According to a hybrid's calculation of manganese's light (HSE06 ΔSCF on r2SCAN+U's structure, scaled to measurement), RbCd2Cl5 (space group Cmcm) has an energy of Mn²⁺'s emission of 1.824 eV.